Computed values

| Crystal | Symmetry | System | Functional | Result | observed |
|---|---|---|---|---|---|
| TiZr2GeO8 | P2, No. 3 | Al_Ge, 1/4 substitution | DD-r2SCANH | calculated widest gap near the Fermi level 2.675 eV; calculated gap between filled and empty levels 2.501 eV; net spin moment of the cell 1 μB; largest spin moment on one atom 0.454 μB | - |
| silver aluminium sulfide (AgAlS2) | P3m1, No. 156 | Se_S (4-fold site), x_Se = 12.5% | r2SCAN0 | calculated widest gap near the Fermi level 3.643 eV; calculated gap between filled and empty levels 3.643 eV | undoped AgAlS2 (I-42d): band gap 3.13 eV (single crystal, room-temperature gap) |